With r2SCAN+rVV10, we obtain for Cu2TlSbSe4 [P3121] a bulk modulus B of 41 GPa.
Calculations on Al2MgSc [P3m1] with r2SCAN+rVV10 yield a bulk modulus B of 76 GPa.
Calculations on Mo4N2H [R3m] with PBEsol yield a bulk modulus B of 329 GPa.
Calculations on MnCo7 [Im-3m] with r2SCAN yield a bulk modulus B of 192 GPa.
Calculations on BiTi [P4/nmm] with r2SCAN+D4 yield a bulk modulus B of 38 GPa.
With r2SCAN+rVV10, we obtain for SbS2 [P21/c] a bulk modulus B of 27 GPa.
With r2SCAN, we obtain for Sn5TeS4 [Cc] a bulk modulus B of 20 GPa.
With r2SCAN, we obtain for SiSe2 [I-42d] a bulk modulus B of 25 GPa.
With r2SCAN, we obtain for MoOF4 [P4/n] a bulk modulus B of 11 GPa.
With r2SCAN+rVV10, we obtain for CdEuCaSb2 [Cmc21] a bulk modulus B of 36 GPa.
Calculations on PaAsSe [P4/nmm] with r2SCAN+rVV10 yield a bulk modulus B of 94 GPa.
With r2SCAN, we obtain for Nb2BN [Cmcm] a bulk modulus B of 299 GPa.
With r2SCAN, we obtain for Ta3Zr8SbO26 [P1] a bulk modulus B of 167 GPa.
With r2SCAN, we obtain for Co3MnTi2Sb3 [Imm2] a bulk modulus B of 137 GPa.
Calculations on double perovskite MnCoLa2O6 [P21/c] with r2SCAN+U yield a bulk modulus B of 165 GPa.
Calculations on Al2NaKSb8 [Pmn21] with r2SCAN+rVV10 yield a bulk modulus B of 26 GPa.
Calculations on Zr6ZnS4 [Cmcm] with r2SCAN yield a bulk modulus B of 126 GPa.
With r2SCAN+rVV10, we obtain for Bi2AgTlSe4 [R-3m] a bulk modulus B of 52 GPa.
With r2SCAN+U, we obtain for VSbO4 [I41md] a bulk modulus B of 217 GPa.
Calculations on TiAg2O3 [P-1] with r2SCAN+U yield a bulk modulus B of 98 GPa.
Calculations on BiSn3Nb12 [Fm-3] with r2SCAN yield a bulk modulus B of 170 GPa.
With r2SCAN+rVV10, we obtain for Rb2Te2 [P63/mmc] a bulk modulus B of 13 GPa.
With r2SCAN, we obtain for CoBO3 [P6322] a bulk modulus B of 232 GPa.
With r2SCAN, we obtain for BiPb2In [I4/mmm] a bulk modulus B of 43 GPa.
With PBEsol, we obtain for AlTa6Hf [Pm-3] a bulk modulus B of 181 GPa.
Calculations on VCuLi2S4 [P-42m] with r2SCAN yield a bulk modulus B of 19 GPa.
With r2SCAN, we obtain for Be4Si2PN7 [C2] a bulk modulus B of 237 GPa.
With r2SCAN, we obtain for Al6Ge4O15 [R3] a bulk modulus B of 156 GPa.
With r2SCAN, we obtain for NbMg2LaN4 [P3121] a bulk modulus B of 106 GPa.
Calculations on AcCd2Ga2 [I4/mmm] with r2SCAN yield a bulk modulus B of 66 GPa.
As measured, AlScO3 (Pnma) has a bulk modulus of 218 GPa (isothermal equation of state from diffraction to 5.2 GPa). With r2SCAN, we obtain for AlScO3 [Pbcn] a bulk modulus B of 148 GPa.
Calculations on Ti3GeN [Cmcm] with r2SCAN yield a bulk modulus B of 180 GPa.